Simulation summary

Nb₂TaCN₂ in Immm, v_Nb[0] center, vs. pure elements, 30 atoms/cell by MACE-MPA-0 (machine-learned potential) => ΔEf 0.91 eV
TiHfC₂ in R3̄m, Mg_Ti center, substituted fraction x = 1/7 by PBE => ΔE_sub 4.39 eV
Ti₂LaKO₆ in Amm2, Bi_La center, substituted fraction x = 1/4 by HSE06 (remark: doubtful: the cells may differ in a second way, such as a distortion that only some of them made, so their differences needn't come from the stated change) => calculated largest energy gap near the Fermi level 3.742 eV, calculated E_gap (HOMO-LUMO) 3.742 eV
rh-indium sesquioxide (101̄1) surface, film thickness 9.2 Å by LDA => ionization potential 6.97 eV; vs experiment: In2O3 (Ia-3): ionisation energy = 8.15 eV
GeSSe in P3m1, atomically thin sheet, 3 monolayers by PBE+D3(BJ) => mean nearest-neighbour distance 2.480 Å, thickness between the outermost atoms 14.60 Å, mean layer spacing 5.846 Å
Hf2TiVO8 in Cm, N substituting for O (next to 1 Hf, 1 Ti and 1 V), 4.17% N by PBEsol => total spin magnetic moment of the cell 2 μ_B, largest atomic spin magnetic moment 0.896 μ_B
Al₅P₄As (1 0 0) surface in Imm2, film thickness 7.8 Å by PBEsol => conduction band minimum below the vacuum level 4.42 eV
ZnMg₅O₆ in P2/m, Cu_Zn center, substituted fraction x = 1/4 by revPBE+D3(BJ) => total spin magnetic moment of the cell 1 μ_B, largest atomic spin magnetic moment 0.758 μ_B
Pt6GeGaSi in P-6 by r2SCAN => cell volume per atom 15.1 Å³ per atom
ilmenite-type cadmium metastannate (0001) surface, film thickness 15.0 Å by PBE+D3 => calculated band gap Eg 1.51 eV; vs experiment: bulk CdSnO3 (ilmenite, R-3): band gap = 3.07 eV
AgP₂ (silver diphosphide) in P2₁/c, v_P[0] center (5-fold site), cell size N_atoms = 24 by PBE => average outward breathing displacement of the defect's nearest neighbours 0.119 Å, greatest distance moved by any host atom 0.403 Å
Zn₃Cd₂MgO₆ in P3m1, Mgᵢ[0] center, cell size N_atoms = 36 by PBE => greatest distance moved by any host atom 0.385 Å
zinc-blende mercuric telluride (1 1 0) surface, film thickness 9.2 Å by r2SCAN => conduction band minimum below the vacuum level 4.15 eV; vs experiment: HgTe (F-43m): electron affinity = 5.5 eV
Hf2PtCu in P4/mmm, (110) surface, 9.4 Å film by r2SCAN => E_surf 1.73 J/m^2
scrutinyite-type stannic oxide (1 0 0) surface, film thickness 7.1 Å by r2SCAN => mean nearest-neighbour distance 2.006 Å, distance between the top and bottom atomic planes of the slab 6.871 Å, minimum atomic pair distance r_min 1.961 Å
HfCu₂P₂ (0001) surface in P3̄m1, film thickness 18.2 Å by PBE (remark: doubtful: it includes the strain energy of another functional's geometry) => E_surf 0.62 J/m^2
WNbS₂Se₂ in P6̄m2 by PBE+D3(BJ) (remark: doubtful) => density of states N(E) averaged over approximately EF ± 0.4 eV 0.422 states/eV per atom
ZnPt₃O₆ in Cmmm, Hᵢ[0] center, vs. pure elements, 30 atoms/cell by PBEsol => ΔEf 0.36 eV
Sc₂S₂Se (1 0 0) surface in I4̄m2, film thickness 11.3 Å by r2SCAN => E_surf 0.52 J/m^2
rutile germanium oxide by LDA => lattice parameter along the a axis 4.385 Å, cell parameter along the c axis 2.869 Å; vs experiment: a = 4.396 Å (298 K, X-ray powder diffraction)
WMoO6 in Pmn21 by r2SCAN+rVV10 => effective mass of electrons 0.82 mₑ
Lu₄S₅O (1 0 0) surface in C2, film thickness 4.9 Å by PBEsol => E_surf 0.71 J/m^2
YSc2Al2N5 in C2/m by r2SCAN => calculated largest energy gap near the Fermi level 1.043 eV, calculated E_gap (HOMO-LUMO) 1.043 eV
Al₄In in I4/mmm by PET-OMat-S (machine-learned potential) (remark: without LO-TO splitting) => highest-frequency Γ mode without LO–TO splitting 280 1/cm
SnZn₂SiO₆ in R3, Ag_Zn center (3-fold site), substituted fraction x = 1/8 by PET-OMat-S (machine-learned potential) => ΔE_sub 3.37 eV
MoAs (molybdenum monoarsenide) in I4₁md, (1 1 0) face, film thickness 4.7 Å by PBE => workfunction 4.80 eV
TiSi (titanium monosilicide) in Cmmm by SCAN => density of states N(E) averaged over approximately EF ± 0.2 eV 0.507 states/eV per atom, average Fermi velocity 4.980 10⁵ m/s
TiSSe, Br substituting for Se in a sheet, 25% Br by PBEsol => density of states N(E) averaged over approximately EF ± 0.4 eV 0.412 states/eV per atom
CdSe (cadmium selenide) in P6₃/mmc, (112̄0) face, film thickness 6.1 Å by PBE => mean nearest-neighbour distance 2.563 Å, distance between the top and bottom atomic planes of the slab 4.839 Å, minimum atomic pair distance r_min 2.551 Å
3R-NbS2 in R3m by PBE+D3(BJ) => cell volume per atom 18.5 Å³ per atom
Ge₂PBr, atomically thin sheet by HSE06@PBE => conduction band minimum below the vacuum level 4.12 eV
GaAlS₃ in R3c by PET-OMAD-S (machine-learned potential) => incompressibility 96 GPa